First-principles data

## Pt3IrAl4 (space group R3, No. 146), under uniaxial strain of +2% in the [0001] direction, other dimensions fixed
PBE results
density of states within about 0.2 eV of the Fermi level: 0.474 states/eV per atom
energy relative to the unstrained cell: 4.988 meV/atom
uniaxial stress, positive in tension: 5.279 GPa

## half-Heusler ZrCoBi
LDA results
lowest optical phonon at the zone centre (negative if imaginary): 183.3 cm⁻¹

## L10 NiFe (space group P4/mmm, No. 123)
EAM (force field) results
volume: 10 Å³ per atom
lab value: volume 11.49 Å³/atom (diffraction)

## SnGeO4 (space group Cmmm, No. 65), -0.75% (001) biaxial strain
rigid-ion Morse (force field) results
energy relative to the unstrained cell: 1.808 meV/atom
mean in-plane stress, positive in tension: -3.671 GPa

## Sc2BiAl3O9 (space group Cmmm, No. 65)
PBEsol results
calculated band gap: 1.9 eV

## Ga2SeS (space group P3m1, No. 156), +1% uniaxial strain parallel to [1-100]
PBE+D3(BJ) results
hole mass (harmonic mean over directions): 0.296 m_e
energy relative to the unstrained cell: 0.575 meV/atom
uniaxial stress, positive in tension: 0.915 GPa

## Hf2TiNb3N6 (space group P3m1, No. 156)
AM05 results
calculated band gap: 0.0 eV

## GaAlP2 (space group P-4m2, No. 115)
r²SCAN results
volume: 21 Å³ per atom